DFT results

NaRbNbSe<sub>2</sub> [P3m1]; PET-OMat-S (machine-learned potential) (remark: without LO-TO splitting); ω<sub>max</sub>(Γ): 242 cm-1
HfZrSi<sub>2</sub>O<sub>8</sub> [Pmmm]; GGA-PBE (remark: without LO-TO splitting); ω<sub>max</sub>(Γ): 904 cm-1; vs lab value: HfZrSi2O8 (alloy, I41/amd): highest zone-centre phonon 1014 cm⁻¹ (Raman spectroscopy)
Ga<sub>2</sub>AlSbAs<sub>2</sub> [P3m1]; r²SCAN (remark: without LO-TO splitting); ω<sub>max</sub>(Γ): 368 cm-1
Cs<sub>3</sub>FBr<sub>2</sub> [P-6m2]; GGA-PBE (remark: doubtful; without LO-TO splitting); ω<sub>max</sub>(Γ): 184 cm-1
Si (elemental silicon), atomically thin sheet; GFN1-xTB (tight binding) (remark: without LO-TO splitting); ω<sub>max</sub>(Γ): 584 cm-1
Mg4ZrTiO8 [C2/m]; rigid-ion Morse (force field) (remark: without LO-TO splitting); ω<sub>max</sub>(Γ): 841 cm-1
LiBSiS4 [I-4]; GGA-PBEsol (remark: without LO-TO splitting); ω<sub>max</sub>(Γ): 662 cm-1
In3AlGa2As6 [P31m]; PET-OMAD-S (machine-learned potential) (remark: without LO-TO splitting); ω<sub>max</sub>(Γ): 323 cm-1